DFT results

formula, symmetry, experimental value, functional, remark, result
SC16 AlAs, -, "AlAs (F-43m): longitudinal speed of sound 5.7 km/s (approximate, derived from GaAs/AlAs superlattice line frequencies with elastic model, along growth axis, Raman folded acoustic phonons); AlAs (cubic, F-43m): Debye temperature 417 K (300 K); AlAs (zincblende, F-43m): Knoop hardness 505 kgf/mm² (300 K)", GFN1-xTB (tight binding), -, empirically estimated Vickers hardness 5.354 GPa; polycrystalline P-wave velocity 5.118 km s⁻¹; vt (polycrystal) 2.850 km s⁻¹; θD^el 351.8 K
Sn₃N₄, I-43d, Sn3N4 (Fd-3m): Vickers hardness 11 GPa (load 1 N), PET-OMAD-S (machine-learned potential), -, empirically estimated Vickers hardness 6.347 GPa
SnGe, F-43m, -, DFT-PBE, -, empirically estimated Vickers hardness 4.428 GPa; polycrystalline P-wave velocity 4.007 km s⁻¹; vt (polycrystal) 2.348 km s⁻¹; θD^el 249.8 K
Sn4C3Ge, P-43m, -, DFT-r2SCAN, -, empirically estimated Vickers hardness 9.533 GPa; polycrystalline P-wave velocity 5.399 km s⁻¹; vt (polycrystal) 3.138 km s⁻¹; θD^el 389.2 K
diamond cubic Si, Fd-3m, "microindentation hardness 1150 kgf/mm², longitudinal speed of sound 9101 m/s, or 9.101 km/s, transverse speed of sound 5.3 km/s (cubic), Debye temperature 645 K (single crystal, 280 K)", CHGNet 0.3.0 (machine-learned potential), -, empirically estimated Vickers hardness 6.334 GPa; polycrystalline P-wave velocity 7.412 km s⁻¹; vt (polycrystal) 4.279 km s⁻¹; θD^el 518.0 K
SnSi₃C₄, P-43m, -, MACE-MPA-0 (machine-learned potential), -, empirically estimated Vickers hardness 17.54 GPa; polycrystalline P-wave velocity 8.637 km s⁻¹; vt (polycrystal) 5.121 km s⁻¹; θD^el 742.4 K
zinc-blende SiGe, F-43m, -, PET-OMAD-S (machine-learned potential), -, empirically estimated Vickers hardness 7.013 GPa; polycrystalline P-wave velocity 5.926 km s⁻¹; vt (polycrystal) 3.432 km s⁻¹; θD^el 409.7 K
zinc-blende BP, -, "Knoop hardness 31.38 GPa (sphalerite), Debye temperature 985 K", PET-OMAD-S (machine-learned potential), -, empirically estimated Vickers hardness 20.18 GPa; polycrystalline P-wave velocity 10.60 km s⁻¹; vt (polycrystal) 6.666 km s⁻¹; θD^el 966.9 K
InB₃P₄, P-43m, -, revTPSS, doubtful, empirically estimated Vickers hardness 10.97 GPa; polycrystalline P-wave velocity 7.543 km s⁻¹; vt (polycrystal) 4.370 km s⁻¹; θD^el 588.3 K
InN, F-43m, "InN (P63mc): Vickers hardness 11.2 GPa, Debye temperature 660 K (298 K)", GFN1-xTB (tight binding), -, empirically estimated Vickers hardness 4.655 GPa; polycrystalline P-wave velocity 4.393 km s⁻¹; vt (polycrystal) 2.240 km s⁻¹; θD^el 288.3 K
Al4PN3, P-43m, -, optB86b-vdW, -, empirically estimated Vickers hardness 12.81 GPa; polycrystalline P-wave velocity 9.502 km s⁻¹; vt (polycrystal) 5.362 km s⁻¹; θD^el 760.5 K
zinc-blende InSb, -, "hardness 230 kgf/mm², or 2.26 GPa (zincblende), longitudinal speed of sound 3.66 km/s (298 K), transverse speed of sound 1.91 km/s (293 K), Debye temperature 200 K (zincblende, from elastic constants)", PET-MAD-S 1.6 (machine-learned potential), -, empirically estimated Vickers hardness 3.227 GPa; polycrystalline P-wave velocity 3.604 km s⁻¹; vt (polycrystal) 1.951 km s⁻¹; θD^el 198.2 K
Al4Sb3P, P-43m, -, PET-OMAD-S (machine-learned potential), -, empirically estimated Vickers hardness 4.460 GPa; polycrystalline P-wave velocity 4.967 km s⁻¹; vt (polycrystal) 2.744 km s⁻¹; θD^el 304.7 K
zinc-blende GaSb, F-43m, "Knoop hardness 450 kgf/mm², or 4.41 GPa (300 K), longitudinal speed of sound 4.3 km/s, transverse speed of sound 2.52 km/s, Debye temperature 265.5 K (sphalerite, from elastic constants, from elastic moduli, at 0 K)", DFT (LDA), -, empirically estimated Vickers hardness 4.955 GPa; polycrystalline P-wave velocity 4.180 km s⁻¹; vt (polycrystal) 2.412 km s⁻¹; θD^el 262.0 K
alpha-Ge, -, "Knoop hardness 780 kgf/mm², or 7.65 GPa (diamond, 300 K), longitudinal speed of sound 5.41 km/s, transverse speed of sound 3.18 km/s (298 K, quasi-isotropic), Debye temperature 366 K (calorimetric, low-temperature limit)", GFN1-xTB (tight binding), -, empirically estimated Vickers hardness 5.108 GPa; polycrystalline P-wave velocity 4.813 km s⁻¹; vt (polycrystal) 2.615 km s⁻¹; θD^el 299.6 K
In₄AsN₃, P-43m, -, PET-MAD-S 1.6 (machine-learned potential), -, empirically estimated Vickers hardness 6.249 GPa; polycrystalline P-wave velocity 4.963 km s⁻¹; vt (polycrystal) 2.518 km s⁻¹; θD^el 318.7 K